First-principles data

compound & symmetry & system & method & remark & result & measured \\
\hline
CuMo₂N₃ & P-6m2 & compare: mixture & RPBE & - & V0 (RPBE) 11.00 Å^3/atom; E_form (GGA-RPBE) -0.154 eV atom⁻¹ & - \\
Ga₂AlSe₃ & P-31m & compare: mixture & RPBE & - & V0 (RPBE) 32.70 Å^3/atom; E_form (GGA-RPBE) -0.622 eV atom⁻¹ & - \\
NaCe₂Y₅Th₂N₁₀ & P3m1 & compare: mixture & RPBE & - & V0 (RPBE) 16.17 Å^3/atom; E_form (GGA-RPBE) -1.319 eV atom⁻¹; maximum local magnetic moment (RPBE) 0.20 μB & - \\
PrNiRhAs₂ & P4/nmm & compare: mixture & RPBE & 4f levels left out & V0 (RPBE) 18.08 Å^3/atom; E_form (GGA-RPBE) -0.828 eV atom⁻¹ & - \\
Mn₂InN & P6₃/mmc & compare: mixture & RPBE & - & V0 (RPBE) 13.79 Å^3/atom; E_form (GGA-RPBE) -0.056 eV atom⁻¹; maximum local magnetic moment (RPBE) 2.73 μB & - \\
K2B3C13 & P6/mmm & compare: mixture & RPBE & - & V0 (RPBE) 14.16 Å^3/atom; E_form (GGA-RPBE) -0.070 eV atom⁻¹ & - \\
Ti₂Mo₂Mn & R-3m & compare: elements & RPBE & - & V0 (RPBE) 15.17 Å^3/atom; E_form (GGA-RPBE) -0.158 eV atom⁻¹; maximum local magnetic moment (RPBE) 0.00 μB & - \\
La₃Al & Pm-3m & compare: structure & RPBE & - & V0 (RPBE) 32.10 Å^3/atom; E_form (GGA-RPBE) -0.172 eV atom⁻¹ & - \\
V₂GaAl₂₀ & Fd-3m & compare: mixture & RPBE & - & V0 (RPBE) 16.91 Å^3/atom; E_form (GGA-RPBE) -0.091 eV atom⁻¹ & - \\
Cu3Au-type MgPt₃ & - & compare: mixture & RPBE & - & V0 (RPBE) 15.87 Å^3/atom; E_form (GGA-RPBE) -0.574 eV atom⁻¹ & formation enthalpy = -178 kJ/mol (powder, 298 K, solution calorimetry in tin); MgPt3 (P4/mmm): volume = 14.00 Å³/atom (diffraction) \\
K4Zr3Se6 & R-3m & compare: mixture & RPBE & - & V0 (RPBE) 29.38 Å^3/atom; E_form (GGA-RPBE) -1.148 eV atom⁻¹ & - \\
TiWMn₂ & Fm-3m & compare: elements & RPBE & - & V0 (RPBE) 13.48 Å^3/atom; E_form (GGA-RPBE) -0.216 eV atom⁻¹ & - \\
NaTi₅O₄ & P-3m1 & compare: mixture & RPBE & - & V0 (RPBE) 12.00 Å^3/atom; E_form (GGA-RPBE) -1.899 eV atom⁻¹ & - \\
Co₂HfSi & Fm-3m & compare: mixture & RPBE & - & V0 (RPBE) 13.52 Å^3/atom; E_form (GGA-RPBE) -0.521 eV atom⁻¹; maximum local magnetic moment (RPBE) 1.07 μB & - \\
ordered MoGe₀.₇₅Si₁.₂₅ & P4/nmm & compare: mixture & RPBE & - & V0 (RPBE) 14.45 Å^3/atom; E_form (GGA-RPBE) -0.314 eV atom⁻¹ & - \\
CaY₂Al₆ & I4₁/amd & compare: mixture & RPBE & - & V0 (RPBE) 21.16 Å^3/atom; E_form (GGA-RPBE) -0.443 eV atom⁻¹ & - \\